revPBE predicts that HfW₂TiO₈ (Cmm2) ((001) in-plane biaxial strain of -0.75%) has a volume per atom of 11.7 Å³ per atom.

PBE+D3(BJ) predicts that Janus SnSSe has a volume per atom of 24.0 Å³ per atom.

SCAN gives BaAl₄ (I4/mmm) (P = 4 GPa) a volume per atom of 22.0 Å³ per atom.

vdW-DF-cx gives TiO2 (P6222) a volume per atom of 19.6 Å³ per atom. As measured, TiO2 (P42/mnm) has a volume of 10.39 Å³/atom (300 K, diffraction).